DFT results

Al3C4Zr2 [P6_3/mmc] by DFT (r2SCAN) -> heat of formation -0.7 eV per atom
AsCdISr [Pmm2] by revPBE -> average electron effective mass 0.22 m₀
PbHfO3 [P4mm], -1.6% uniaxial strain along [001] by PET-OMat-S (machine-learned potential) -> volume per atom 14 Å³/atom [experiment: unstrained PbHfO3 (Pbam): volume 13.97 Å³/atom (diffraction)]
strontium tin oxide [Pm-3m], on the lattice of SrTiO3 by hybrid DFT (HSE06) -> theoretical Eg 5.1 eV [experiment: unstrained SrSnO3 (perovskite, Pnma): optical gap 4.06 eV]
wurtzite cadmium(II) selenide by DFT (PBEsol) (remark: without LO-TO splitting) -> highest phonon wavenumber at q = 0 (without LO–TO splitting) 185 cm⁻¹
MoN2Zr [C2/m], +0.8% biaxial strain in the (001) plane by DFT (PBEsol) -> length of lattice vector a 15.35 angstrom, unit cell dimension b 3.047 angstrom, unit-cell edge length c 5.704 angstrom, density 8.035 g cm⁻³, average nearest-neighbor distance 2.175 angstrom, min. Mo–1NN distance 2.117 angstrom
AlAs4B2Ga [P-42m] by DFT (LDA) -> lowest optical-branch frequency at the BZ center (negative for an imaginary mode) 104.1 cm⁻¹
BaSeTeZn [R3m] by MACE-MPA-0 (machine-learned potential) -> volume per atom 31 Å³/atom